Computed values

## TaGe2 [Pnma]
HSE06 hybrid DFT results
near-Fermi-level density of states (DOS, window half-width ≈ 0.4 eV): 0.365 states/eV per atom

## Ga2Ir4Ba4SiGe [I4mm], on the lattice of Ca4Ir4Ga2SiGe
HSE06 hybrid DFT results
near-Fermi-level density of states (DOS, window half-width ≈ 0.4 eV): 0.440 states/eV per atom

## Os3O6Br5Cl [Fmm2]
TM results
near-Fermi-level density of states (DOS, window half-width ≈ 0.4 eV): 0.671 states/eV per atom

## Al3B4N4P3 [Imm2]
rev-vdW-DF2 results
remark: doubtful
near-Fermi-level density of states (DOS, window half-width ≈ 0.4 eV): 0.147 states/eV per atom

## Li [I4/mmm]
HSE06 hybrid DFT results
near-Fermi-level density of states (DOS, window half-width ≈ 0.4 eV): 0.403 states/eV per atom

## Mo2Y2O7 [Fd-3m], at 5 GPa
TM results
near-Fermi-level density of states (DOS, window half-width ≈ 0.4 eV): 0.250 states/eV per atom
spin polarization ratio near the Fermi energy: 96.09 %
maximum site-projected spin moment: 1.704 μB

## Mn6Mo3CrV2 [I4mm], at 6 GPa
GGA-PBEsol results
near-Fermi-level density of states (DOS, window half-width ≈ 0.4 eV): 1.060 states/eV per atom

## C6H14AgN4O12 [P-1], +2% biaxial strain in the (001) plane
rVV10 results
remark: doubtful: the average over energy may be far from the value at the Fermi level itself, and can even change the other way
near-Fermi-level density of states (DOS, window half-width ≈ 0.4 eV): 0.109 states/eV per atom

## Ga2ZnIr2Co2Fe [P4mm]
HSE06 hybrid DFT results
near-Fermi-level density of states (DOS, window half-width ≈ 0.4 eV): 0.311 states/eV per atom
spin polarization ratio near the Fermi energy: -25.77 %
maximum site-projected spin moment: 3.393 μB

## Ti2MgO4 [Cmcm], -3% biaxial strain in the (001) plane
MS-B86bl results
near-Fermi-level density of states (DOS, window half-width ≈ 0.4 eV): 0.386 states/eV per atom

## SnZnCu2S4 [Ama2], +1.6% uniaxial strain along [100]
r2SCAN meta-GGA results
near-Fermi-level density of states (DOS, window half-width ≈ 0.4 eV): 0.280 states/eV per atom
strain energy per atom: 1.004 meV per atom
applied uniaxial stress (σ > 0 for tension): 0.885 GPa

## SnMnCu2S4 [Aem2], on the lattice of Cu2HgSnS4
GGA-PBEsol results
near-Fermi-level density of states (DOS, window half-width ≈ 0.4 eV): 0.400 states/eV per atom
spin polarization ratio near the Fermi energy: 13.54 %
maximum site-projected spin moment: 3.819 μB
experiment: unstrained SnMnCu2S4 (I-42m): ordered moment 4.28 μB (single crystal, for Mn, 2 K, single-crystal neutron diffraction)

## MoNbSe4 [P-3m1]
r2SCAN meta-GGA results
near-Fermi-level density of states (DOS, window half-width ≈ 0.4 eV): 0.380 states/eV per atom

## Sb2Ga2PAs3 [F-43m]
DFT-LDA results
near-Fermi-level density of states (DOS, window half-width ≈ 0.4 eV): 0.523 states/eV per atom

## InPd6Cr [P4/mmm]
r2SCAN meta-GGA results
near-Fermi-level density of states (DOS, window half-width ≈ 0.4 eV): 0.816 states/eV per atom
maximum site-projected spin moment: 3.385 μB

## Sn3Hf2Te10 [P-3m1]
r2SCAN+rVV10 results
near-Fermi-level density of states (DOS, window half-width ≈ 0.4 eV): 0.294 states/eV per atom